Simulation summary

When SrBe3O4 in P-62c is calculated with r2SCAN, the ε_elec from r2SCAN is 2.98. We ran r2SCAN on LiBaPd in P4/nmm and found that its magnetic moment per atom is 0.0 μB/atom. When strontium in Ga18In18N36 of thickness 30 nm is calculated with VASP (HSE06 on PBE+U geometries), the trap level above the valence band edge is 0.8182 eV, the electron-capture barrier energy is 0.0597 eV, the common logarithm of the Shockley–Read–Hall recombination lifetime is -9.32 s and the log₁₀ of the internal quantum efficiency at a current density of 10 A/cm² is -2.56 %. We ran HSE06 on CuAcO2 in R-3m and found that its calculated minimum vertical gap between the valence and conduction bands is 3.87 eV. When Ra3Y2O5Se in P4/mmm is calculated with r2SCAN, the magnetic moment per atom is 0.0 μB/atom. We ran HSE06 on Mg2OsH6 in Fm-3m and found that its calculated VBM–CBM gap is 4.7 eV. As measured, ZrN (Fm-3m) has a formation enthalpy of -365.3 kJ/mol (298.15 K). When rock-salt ZrN in Fm-3m is calculated with PBE, the E_form is -1.7 eV per atom. Experimentally, FeSi2 (β, Cmce) has a density of 4.93 g/cm³ (300 K). We ran r2SCAN on fluorite-type iron disilicide and found that its volumetric mass density is 4.80 g/cm³, its energy relative to competing phases is 205 meV atom⁻¹, its cohesive energy per atom is 4.75 eV per atom and its density of states at the Fermi level is 0.76 per eV per atom. In experiments on SrBiO2Cl (Cmcm), the band gap is 3.5 eV (powder). We ran HSE06 on SrBiO2Cl in Cmcm and found that its calculated VBM–CBM gap is 4.5 eV. When Ca2OsIr in Fm-3m (no spin) is calculated with r2SCAN+rVV10, the calculated VBM–CBM gap is 0.0 eV. Measurements on Y2Be2SiO7 (P-421m) find a density of 4280 kg/m³. When melilite-type Y2Be2SiO7 is calculated with LDA, the volumetric mass density is 4.59 g/cm³. We ran r2SCAN on Si: silicon with 1 Al and 1 F added, in charge state +1, structure a33fa4 and found that its ΔE vs. initial structure is -0.40 eV. When 4H-SiC:B ([B] = 10^18 cm⁻³, growth temperature 1600 °C, anion share 1) is calculated with VASP (PBEsol with hybrid band edges) (remark: in holes, at the solubility limit), the doping limit in cm⁻³ (log10) is 16.23. We ran our DFT code (r2SCAN) on BAs with 10^18.5 beryllium dopant atoms per cubic centimetre, synthesized at 900 °C with the anion share set to 1 (remark: in holes, at the solubility limit) and found that its doping limit in cm⁻³ (log10) is 19.52. When a solid solution of 47 mol% GaAs in InAs, Mg-doped at a level of 10^19.3 cm⁻³, grown under hydrogen (10^−1 bar, 600 °C, anion share 0.9) and thermally annealed at 400 °C is calculated with VASP (PBEsol with hybrid band edges), the log10 of the free hole concentration p in cm⁻³ is 18.69, the acceptor ionization energy is 0.0173 eV and the supersaturation of the dopant is 0.137 eV. We ran r2SCAN on hexagonal gadox in P-3m1 and found that its magnetic moment per atom is 0.0 μB/atom. When lithium magnesium germanate in Pnma is calculated with a hybrid's calculation of manganese's light (HSE06 ΔSCF on r2SCAN+U's structure, scaled to measurement), the Mn²⁺ photoluminescence (PL) energy is 2.31 eV. We ran VASP (PBEsol with hybrid band edges) on Ge, doped with 10^19.95 cm⁻³ Ga, grown at 600 °C and found that its log10 of the free hole concentration p in cm⁻³ is 19.95, its acceptor ionization energy is 0.00817 eV and its supersaturation of the dopant is -0.238 eV. When KPb4LaF12 in Cmmm is calculated with r2SCAN, the E_form is -3.0 eV per atom. We ran r2SCAN on Gd3Y2Pt2Sb in I-42m (remark: the magnetic order is undecided) and found that its maximum local moment m_max is 7.19 μB, its μ0M is 1.27 T, its absolute spin polarisation at the Fermi level is 11 % and its energy change from FM to the most stable non-FM ordering is 4 meV per magnetic atom. We ran r2SCAN+rVV10 on BiOBr2 in I4/mmm and found that its E_form is -0.9 eV per atom. When La2BeTiO6 in R-3 is calculated with r2SCAN, the volumetric mass density is 6.48 g/cm³ and the cohesive energy per atom is 6.75 eV per atom. When (B, Sn)-codoped Si (N_B = 10^20.55 cm⁻³, N_Sn = 10^20.3 cm⁻³, T_growth = 1200 °C) is calculated with VASP (PBEsol with hybrid band edges), the log10 of the free hole concentration p in cm⁻³ is 20.55 and the supersaturation of the dopant is 0.364 eV. We ran r2SCAN on chalcopyrite NaPN2 in I-42d and found that its E_form is -0.8 eV per atom.